First-principles data

With LDA, we obtain for TiTe2 in P6_3mc, hexagonal a lowest zone-center optical phonon frequency (negative if imaginary) of 25.37 cm⁻¹.

With optPBE-vdW, we obtain for SrAu2Ge2 in I4/mmm a cell volume per atom of 23.1 Å³ per atom. As measured, it has a volume of 21.05 Å³/atom (diffraction).

Calculations on K2Mg2PAs in P4mm with r²SCAN (remark: without LO-TO splitting) yield a highest Γ-point phonon frequency of 328 cm⁻¹.

With HSE06, we obtain for Zr5Ir in Cmmm a formation enthalpy of -0.24 eV per atom.

Calculations on CsH2I in Pmmn, orthorhombic with r2SCAN+D3(BJ) (remark: without LO-TO splitting) yield a highest Γ-point phonon frequency of 4347 cm⁻¹.

Calculations on Sr2IrRuFe2Ge4 in C222 with r²SCAN yield a net spin moment of 0.50 μB/atom.

With PBEsol, we obtain for In5P2As3 in C2, monoclinic an arithmetic mean of the Voigt and Reuss shear moduli of 28.41 GPa, an aggregate Young's modulus Y (VRH) of 73.54 GPa, a ν (Hill average) of 0.294, a Vickers hardness (empirical model) of 4.290 GPa, a polycrystalline longitudinal elastic wave velocity vl of 4.293 km s⁻¹ and a S-wave velocity of the polycrystalline material of 2.318 km s⁻¹.

Calculations on K2Ga2S2TeSe in Pm with PBEsol yield a formation enthalpy of -0.72 eV per atom.

Calculations on NaLiTe in P-62m, hexagonal with MACE-MPA-0 (machine-learned potential) yield a lowest zone-center optical phonon frequency (negative if imaginary) of 68.54 cm⁻¹.

Calculations on WHf3Se8 in P-6m2, hexagonal (at the lattice parameters of WHf3S8) with r2SCAN+rVV10 yield a calculated energy gap of 0.00 eV.

With r2SCAN+rVV10, we obtain for TiSnTaS6 in P3m1, trigonal a formation enthalpy of -1.12 eV per atom.

With PET-OMAD-S (machine-learned potential), we obtain for 1T-PdTe2 an elastic modulus C44 of 31.31 GPa, a ν (Hill average) of 0.335, a polycrystalline longitudinal elastic wave velocity vl of 3.666 km s⁻¹, a S-wave velocity of the polycrystalline material of 1.826 km s⁻¹ and a Debye temperature from elastic constants of 212.2 K. Experimentally, it has a Debye temperature of 207 K (CdI2-type 1T, single crystal, calorimetric, specific heat).